| Formula | Symmetry | Case | Functional | Remark | Highest-frequency Γ mode without LO–TO splitting [cm^-1] | experimental value |
|---|---|---|---|---|---|---|
| Sn2Pb3Si3 | Pm | - | PET-OMat-S (machine-learned potential) | doubtful: it relaxed to a cell whose proportions differ from the given one's by over 8%; without LO-TO splitting | 434 | - |
| rock-salt BaSe | - | - | LAK | without LO-TO splitting | 106 | highest zone-centre phonon 100 cm⁻¹ (infrared reflection TO mode) |
| AgGaO2 | P3m1 | - | r2SCAN meta-GGA | without LO-TO splitting | 769 | AgGaO2 (3-layer polytype, R-3m): highest zone-centre phonon 674 cm⁻¹ (powder, Raman) |
| InGaSb2 | P3m1, #156 | (0001) biaxial strain, ε_∥ = -3%, ε_⊥ = 0 | PET-OMat-S (machine-learned potential) | without LO-TO splitting | 205 | - |
| WO3 | Pm-3m | -3% uniaxial strain along [110], other dimensions held | PET-OMAD-S (machine-learned potential) | without LO-TO splitting | 670 | - |
| Nb2C | P-3m1, #164 | +1% isotropic strain within the (0001) plane | GGA-PBE | without LO-TO splitting | 592 | - |
| B1 CsCl | - | (001) biaxial strain, ε_∥ = +2%, ε_⊥ = 0 | GGA-PBEsol | without LO-TO splitting | 100 | CsCl (Pm-3m): highest zone-centre phonon 101 cm⁻¹ (film, far-infrared transmission) |
| SnGe2Si3N8 | Pm, #6 | external pressure of 5 GPa | GGA-PBEsol | without LO-TO splitting | 1006 | - |